Computed values

Within r²SCAN, polar orthorhombic (Pca21) HfO2 with Mg on 3.12% of the cation sites and compensating vacancies on 1.56% of the O sites ((111) film at -2% biaxial strain, one quasi-random Hf31MgO63 cell) (remark: not checked against measurements) is found to have a cell parameter a of 5.194 Å, a b-axis lattice constant of 4.999 Å and a unit-cell edge c of 5.037 Å.
Within r2SCAN+rVV10, wurtzite AlN with Sr on 4.17% of the cation sites and Ti on 4.17% of the cation sites (stress-free, one quasi-random Al44Sr2Ti2N48 cell) (remark: not checked against measurements) is found to have a cell parameter a of 3.149 Å and a unit-cell edge c of 5.015 Å.
Within GGA-PBEsol, Pca21-phase ZrO₂ doped with 12.5% Gd and 6.25% Ge (cation-site basis) and containing 3.12% compensating O vacancies (O-site basis) (stress-free, Zr₂₆Gd₄Ge₂O₆₂ SQS supercell, one configuration) (remark: not checked against measurements; the polar phase is strongly distorted) is found to have a cell parameter a of 5.250 Å, a b-axis lattice constant of 5.103 Å and a unit-cell edge c of 5.127 Å.
the rutile modification of TiO₂ ((101) film clamped to the lattice of SnO2, space group Pc, the ideal rutile cell's axes) was studied in r2SCAN+rVV10 (remark: not checked against measurements), where its lattice parameter along the a axis equals 4.728 Å, its b-axis length equals 4.747 Å, its cell parameter along the c axis equals 2.940 Å, its unit-cell volume per formula unit (V/Z) equals 32.92 Å^3 and its largest departure of a unit-cell angle from 90° equals 3.7 deg.
BeO (wurtzite), Mg content 41.7% of cation sites (stress-free, Be₂₈Mg₂₀O₄₈ SQS supercell, one configuration) was studied in r²SCAN (remark: not checked against measurements), where its cell parameter a equals 2.974 Å and its unit-cell edge c equals 4.588 Å.
Li₂PtGa (F-43m) was studied in r²SCAN, where its unit-cell edge length a equals 6.013 Å. In the lab, it shows a = 6.069 Å (diffraction).
Sc-substituted GaN in the layered hexagonal phase, kept flat, with Sc at 12.5% cation-site occupancy (stress-free, Ga₄₂Sc₆N₄₈ SQS supercell, one configuration) was studied in GGA-PBEsol, where its cell parameter a equals 3.363 Å and its unit-cell edge c equals 4.637 Å.
Within GGA-PBEsol, polar Pca2₁ HfO₂ with cation-site fractions of 6.25% Gd and 6.25% Ta (stress-free, Hf₂₈Gd₂Ta₂O₆₄ SQS supercell, one configuration) (remark: not checked against measurements) is found to have a cell parameter a of 5.240 Å, a b-axis lattice constant of 5.036 Å and a unit-cell edge c of 5.058 Å.
the layered hexagonal polymorph of Al₀.₇₅Sc₀.₂₅N (kept unbuckled) with magnesium on 18.8% of the metal sites and 6.25% of the nitrogen sites vacant for charge balance (stress-free, Al₂₇Sc₁₂Mg₉N₄₅ SQS supercell, one configuration) was studied in r2SCAN+rVV10 (remark: not checked against measurements), where its cell parameter a equals 3.451 Å and its unit-cell edge c equals 4.292 Å.
w-AlN:(Be,O) with Be substituting 8.33% of cations and O substituting 8.33% of anions (stress-free, Al₄₄Be₄N₄₄O₄ SQS supercell, one configuration) was studied in r2SCAN+rVV10 (remark: not checked against measurements), where its cell parameter a equals 3.090 Å and its unit-cell edge c equals 4.928 Å.
HfO₂ (polar orthorhombic Pca2₁) doped with La on 6.25% of the cation sublattice and charge-balanced by vacancies on 1.56% of O sites ((111) thin film under -2% biaxial strain, one quasirandom Hf₃₀La₂O₆₃ supercell) was studied in GGA-PBEsol (remark: not checked against measurements), where its cell parameter a equals 5.212 Å, its b-axis lattice constant equals 5.010 Å and its unit-cell edge c equals 5.068 Å.
In-substituted GaN in the layered hexagonal phase, kept flat, with In at 25% cation-site occupancy (stress-free, Ga₃₆In₁₂N₄₈ SQS supercell, one configuration) was studied in GGA-PBEsol (remark: not checked against measurements), where its cell parameter a equals 3.407 Å and its unit-cell edge c equals 4.816 Å.
B-doped wurtzite AlN with B on 25% of cation sites, confined to alternate (0001) planes (no external stress, supercell composition Al₃₆B₁₂N₄₈) was studied in GGA-PBEsol (remark: not checked against measurements), where its cell parameter a equals 3.013 Å and its unit-cell edge c equals 4.771 Å.
perovskite LaAlO3 ((001) film at 0% biaxial strain, space group C2/c, pseudocubic axes a ≤ b) was studied in r2SCAN+rVV10 (remark: not checked against measurements; its symmetry isn't settled), where its lattice parameter along the a axis equals 3.781 Å, its b-axis length equals 3.781 Å, its cell parameter along the c axis equals 3.782 Å, its unit-cell volume per formula unit (V/Z) equals 54.06 Å^3, its average bond angle at the anions bridging octahedra equals 171.0 deg and its largest departure of a unit-cell angle from 90° equals 0.1 deg.
Within DFT-LDA, rock salt AlN with Zn on 12.5% of the cation sites and Mo on 4.17% of the cation sites (stress-free, one quasi-random Al40Zn6Mo2N48 cell) (remark: not checked against measurements) is found to have a cell parameter a of 4.064 Å.
Within r²SCAN, Rh₃P₂ (P-4m2) (remark: the lattice has imaginary phonons at 295 K in one or more functionals) is found to have a unit-cell edge length a of 3.345 Å and a unit-cell edge length c of 6.204 Å.